crystal, space group, theory, volume [Å³/atom], expt.
HfLiAu3Hg, Cm, HISS, 18.1, -
Ca2MgRh2, C2/m, MACE-MPA-0 (machine-learned potential), 22.0, -
Sc3PdGa2, P4/mmm, r2SCAN, 18.4, -
ordered Cs2S0.5Se0.5, R-3m, MACE-MPA-0 (machine-learned potential), 48.5, -
FeCoPt4Ni3, Cm, EAM (force field), 12.4, -
Ru2PtNiAl4, R-3m, PBEsol, 13.0, -
Y3PtZn3Si2, P-62m, r2SCAN+D3(BJ)-ATM, 19.0, -
CaNiRuGe2, I-4m2, r2SCAN+rVV10, 16.9, -
FePt3, P63/mmc, MACE-MPA-0 (machine-learned potential), 14.9, FePt3 (Pm-3m): volume 14.42 Å³/atom (diffraction)
Si5C3Sn2, Cm, PBEsol, 16.0, -
Ti2Ge, I4/mmm, r2SCAN, 16.2, -
AgAu7CuSn2, Cm, HSE06, 18.8, -
BSeS, P-1, HSE06+D3, 24.8, -
PdNi2, P-3m1, EAM (force field), 12.5, -
ScAlV2O8, I-4m2, PET-OMAD-S (machine-learned potential), 10.9, -
ordered WHf0.5Ti0.5SiGe3, C2, r2SCAN, 15.5, -
YMo3WCu3O12, R-3, MACE-MPA-0 (machine-learned potential), 11.6, -
SrCo3Rh2P2, Cm, r2SCAN, 14.3, -
ordered Mg0.25Zn0.75O, I4/mmm, r2SCAN, 9.6, -
ordered Co6Hf0.5Ti0.5Si4, P-6m2, r2SCAN, 11.5, -
Na10CuAgAs4, P2/m, PBEsol, 22.9, -
Zn3Se2Te, F222, OFR2, 24.0, -
BaSiN2, I-42d, LAK, 14.7, "BaSiN2 (Cmce): volume 15.09 Å³/atom (150 K, diffraction)"
Y4Zn3Al, R-3m, PBEsol, 22.1, -
UIrSn, P-62m, PET-OMat-S (machine-learned potential), 21.2, -
Zr4AuAg, P4/mmm, r2SCAN, 21.2, -
FePd4Pt4, C2/m, MACE-MPA-0 (machine-learned potential), 15.2, -
Li3PTe2Se2, Pc, PBEsol, 25.5, -
Ir3Co5, I-4m2, PBEsol, 11.7, -
FePt2Ni6, C2/m, PBEsol, 11.6, -
ScMg2Cu2, P-1, HSE12s, 19.0, -
Sr4RuO6, R-3c, PBEsol, 14.4, -